1. 2H-SiGe: vdW-DF-cx (remark: without LO-TO splitting) highest zone-center phonon frequency 403 cm-1; vs measured: Si0.5Ge0.5 (diamond-type random alloy, Fd-3m): highest zone-centre phonon = 490 cm⁻¹ (film, 300 K, Raman scattering)
2. AlIn$_3$PSb$_3$ [R3m, No. 160]: DFT-PBEsol (remark: without LO-TO splitting) highest zone-center phonon frequency 352 cm-1
3. NaBi [P4/mmm, No. 123]: optB88-vdW (remark: without LO-TO splitting) highest zone-center phonon frequency 165 cm-1
4. GdYO$_2$ [R3m, No. 160]: MACE-MPA-0 (machine-learned potential) (remark: without LO-TO splitting) highest zone-center phonon frequency 336 cm-1
5. GeTe, 2D sheet: DFT (LDA) (remark: without LO-TO splitting) highest zone-center phonon frequency 195 cm-1
6. HgZnSe$_2$ [R3m, No. 160], +2% biaxial (0001) strain at constant perpendicular cell length: Stillinger-Weber (force field) (remark: without LO-TO splitting) highest zone-center phonon frequency 304 cm-1
7. ZnAl$_2$Se$_4$, 2D sheet, at the lattice parameters of ZnAl$_2$S$_4$: MACE-MPA-0 (machine-learned potential) (remark: without LO-TO splitting) highest zone-center phonon frequency 454 cm-1
8. MnFe$_6$Pd [P4/mmm, No. 123]: MACE-MPA-0 (machine-learned potential) (remark: without LO-TO splitting) highest zone-center phonon frequency 259 cm-1
9. HfNbTi2Si4 [Pmmm]: MACE-MPA-0 (machine-learned potential) (remark: without LO-TO splitting) highest zone-center phonon frequency 370 cm-1
10. VMn$_3$N [Pm$\bar{3}$m, No. 221]: SevenNet-l3i5 (machine-learned potential) (remark: without LO-TO splitting) highest zone-center phonon frequency 650 cm-1
11. TaWMoS$_6$, 2D sheet, in-plane ε$_{xx}$ = ε$_{yy}$ = +2.4%: PET-OMAD-S (machine-learned potential) (remark: without LO-TO splitting) highest zone-center phonon frequency 420 cm-1
12. LiC [Immm, No. 71], +2% (001) biaxial strain: DFT-PBE (remark: without LO-TO splitting) highest zone-center phonon frequency 1869 cm-1; vs measured: unstrained LiC (Immm): highest zone-centre phonon = 1872 cm⁻¹ (powder, Raman at room temperature)